Simulation summary

CuPt-ordered GaP0.5As0.5 by SevenNet-l3i5 (machine-learned potential) → volume 22.1 Å³/atom
AgLi3 (P6_3/mmc, No. 194) by PBE → volume 17.0 Å³/atom
B2NP (Pmm2, No. 25) by GFN1-xTB (tight binding) (remark: doubtful) → volume 11.8 Å³/atom
ordered Zr0.5Ti0.5O2 (Cmmm, No. 65) by PBE → volume 11.9 Å³/atom
Ti2YKO6 (P4/mmm, No. 123), external pressure of 3 GPa by PBE → volume 11.6 Å³/atom
SnGe2SiO8 (Imm2, No. 44), (100) in-plane biaxial strain of +3% by PBEsol → volume 10.2 Å³/atom
Cu4ScY3 (Im-3m, No. 229), (001) in-plane biaxial strain of +1.5% by r²SCAN → volume 20.1 Å³/atom
ScGe2SbTe5 (P3m1) by rev-vdW-DF2 → volume 29.1 Å³/atom
Hf3TaN4 (R-3m, No. 166), external pressure of 1.5 GPa by CHGNet 0.3.0 (machine-learned potential) → volume 11.3 Å³/atom
Cu (Fm-3m, No. 225), (110) in-plane biaxial strain of +3% by EAM (force field) → volume 12.5 Å³/atom [expt.: unstrained Cu (Fm-3m): volume = 11.81 Å³/atom (diffraction)]
thortveitite-type In2Si2O7, (001) in-plane biaxial strain of +2% by PBE → volume 12.7 Å³/atom [expt.: unstrained In2Si2O7 (C2/m): volume = 11.89 Å³/atom (300 K, diffraction)]
GaZnTi4C2 (P-6m2, No. 187) by PBE → volume 13.9 Å³/atom
CoFePt2Ni4 (Pmmm), +0.8% biaxial strain in the (001) plane by EAM (force field) → volume 11.6 Å³/atom
AgCrSe2 (R3m) by PBE → volume 21.4 Å³/atom [expt.: volume = 20.66 Å³/atom (4 K, diffraction)]
HfZrO4 (P-4m2), -1.5% uniaxial strain along [001] by LDA → volume 10.6 Å³/atom
InGaAsSb (Pmm2) by PBE+D3(BJ) → volume 29.0 Å³/atom
Nb3TaAs2P2 (Cm, No. 8) by PET-OMat-S (machine-learned potential) → volume 17.0 Å³/atom
ordered Cd0.75Hg0.25Te (P-43m, No. 215), external pressure of 2 GPa by PBEsol → volume 32.9 Å³/atom
B3 AlP by PBE → volume 20.9 Å³/atom
Sn4Cu3Au4Pd (C2/m, No. 12), -1.6% [010] uniaxial strain by LDA → volume 17.4 Å³/atom
AlIn2N3 (P-3m1, No. 164), external pressure of 8 GPa by PBE → volume 11.0 Å³/atom
SnC7 (Cm, No. 8) by PBEsol → volume 10.3 Å³/atom
NbSiC2 (R3m, No. 160) by PET-OMat-S (machine-learned potential) → volume 12.5 Å³/atom
NiW (P4/mmm, No. 123) by LDA → volume 12.6 Å³/atom
Al3PAsSb (Imm2) by r2SCAN+rVV10 → volume 23.9 Å³/atom
Ga2BaO4 (Cc, No. 9) by PBEsol → volume 15.7 Å³/atom
In2Cd3O6 (R3m, No. 160) by SevenNet-0 (machine-learned potential) → volume 15.6 Å³/atom
Pb5S2Se2Te (I4mm, No. 107), I4mm ordering, 60% unlike pairs by PBE → volume 30.7 Å³/atom
Ta2Li16P8O (R-3, No. 148) by MACE-MPA-0 (machine-learned potential) → volume 15.9 Å³/atom
HgCd2BeSe4 (Pmm2, No. 25) by PET-OMat-S (machine-learned potential) → volume 26.4 Å³/atom
FeCsTe2 (C2/c, No. 15) by PBE → volume 39.7 Å³/atom
gamma-Si3N4 (Fd-3m, No. 227) by PET-OMat-S (machine-learned potential) → volume 8.4 Å³/atom [expt.: Si3N4 (P63/m): volume = 10.39 Å³/atom (200 K, diffraction)]